First-principles data

| Formula | Symmetry | Case | Method | Result | measured |
|---|---|---|---|---|---|
| CaTiGe<sub>2</sub>O<sub>7</sub> | C2 | under biaxial strain of +1% in the (001) plane | HSE | theoretical minimum vertical band gap 4.964 eV; strain energy per atom 1.433 meV/atom; mean biaxial stress (tension positive) 1.972 GPa | - |
| Ta<sub>2</sub>O<sub>5</sub> | C2/m | - | B3LYP | theoretical minimum vertical band gap 5.195 eV; median optical excitation energy 9.692 eV | Ta2O5 (Amm2): band gap 4.0 eV (powder, diffuse reflectance) |